First-principles data

Within hybrid DFT (HSE06), InGaAl2N3As in Pm, no. 6 is found to have a formation energy from the elements of -0.4 eV atom⁻¹. Within EAM (force field), W4Cu in I4/mmm (remark: doubtful: it relaxed to a cell whose proportions differ from the given one's by over 8%) is found to have an average volume per atom of 15 Å³/atom. Within DFT (PBEsol), CsNaZnS2 in I-4m2, no. 119 is found to have a static εr of 15. Within HISS+SOC, Ca4GeTe5 in I4, no. 79 (remark: doubtful) is found to have a CBM effective mass of 0.30 m0. BeZn4STe4 in I-4 was studied in r²SCAN+D3(BJ), where its direction-averaged hole mass mh (harmonic mean) equals 0.292 m0. Within DFT (PBEsol), TaFeAuAl in F-43m (remark: not the ground state) is found to have a largest single-site spin moment (m_max) of 1.679 Bohr magnetons. Pt2Mg3In in Pn-3m, no. 224 was studied in hybrid DFT (HSE06), where its max. Γ phonon freq. (computed cell) equals 278.1 cm-1. Within PET-MAD-S 1.6 (machine-learned potential), Rh2ZnGa in P4/mmm (remark: without LO-TO splitting) is found to have a highest Γ-point phonon frequency of 235 cm-1. ZrVSn in P4/nmm, no. 129 was studied in PET-MAD-S 1.6 (machine-learned potential), where its formation energy from the elements equals -0.4 eV atom⁻¹. MnP in Cmcm was studied in TM (remark: doubtful: the cell isn't fully relaxed), where its formation energy from the elements equals -0.3 eV atom⁻¹. Measurements on MnP (phase not stated) find a formation enthalpy of -96.3 kJ/mol (298 K, relative to white phosphorus). L12 Fe3Pt (+2.4% equibiaxial strain in (110)) was studied in hybrid DFT (HSE06), where its average volume per atom equals 14 Å³/atom. In the lab, unstrained Fe3Pt (Pm-3m) shows a volume of 14.49 Å³/atom (diffraction). Within DFT (PBEsol), ScNi2P2 in P-3m1 is found to have a formation energy from the elements of -1.0 eV atom⁻¹. Within DFT (r2SCAN), GaAl3N4 in Cm is found to have a polycrystalline transverse sound velocity of 5.619 km/s and a Debye temperature from elastic wave velocities of 843.8 K. Within DFT (PBEsol), GaAl2N3 in P4/nmm, no. 129 (+1.2% equibiaxial strain in (110)) (remark: without LO-TO splitting) is found to have a highest Γ-point phonon frequency of 772 cm-1. Within DFT (PBEsol), Hf5Cr in Cmmm, no. 65 is found to have a mean density of states in a window of roughly ±0.2 eV centred on EF of 1.167 states/eV per atom, a polycrystalline shear modulus in the Voigt-Reuss-Hill approximation of 52.56 GPa, a Young's modulus (Voigt–Reuss–Hill average) of 137.8 GPa, a Hill-averaged Poisson ratio of 0.310, a polycrystalline P-wave velocity of 3.798 km/s and a polycrystalline transverse sound velocity of 1.992 km/s. K2Zn2AsSb in P-6m2, no. 187 was studied in DFT (PBEsol), where its softest optical mode frequency at q = 0 (negative if unstable) equals 42.37 cm-1. Within DFT (r2SCAN), TaPt3 in Pm-3m, no. 221 (remark: doubtful) is found to have an electrical resistivity at 300 K of 73 μΩ·cm. CdZnHg2STe3 in Amm2, no. 38 was studied in vdW-DF2 (remark: without LO-TO splitting), where its highest Γ-point phonon frequency equals 193 cm-1. Within PBEsol+DMFT, Ba2CoAgN in P4/mmm is found to have a largest long-lived d-shell local moment in the paramagnetic state of 1.064 Bohr magnetons, a maximum instantaneous local moment of a d shell of 1.796 Bohr magnetons and a quasi-particle mass in units of the bare band mass of 2.712. Within PET-OMAD-S (machine-learned potential), Sn2CGe in R3m, no. 160 is found to have a formation energy from the elements of 0.6 eV atom⁻¹. Within hybrid DFT (HSE06), Sc2Ir3Zn in P-3m1, no. 164 is found to have a theoretical band gap Eg of 0.0 eV. B5P2AsBi2 in C2 (at 20 GPa) was studied in LC-ωPBE, where its theoretical minimum direct band gap equals 6.372 eV. Within vdW-DF, CuHg2InTe4 in Cm, no. 8 (+1.2% equibiaxial strain in (010)) is found to have an average volume per atom of 37 Å³/atom. wurtzite InP in P63mc (-4.5% biaxial strain in the (10-10) plane, other dimensions held) was studied in evGW0@PBEsol, where its theoretical minimum direct band gap equals 1.643 eV. In the lab, InP (P63mc) shows a band gap of 1.42 eV (nanostructure, 300 K, photoluminescence).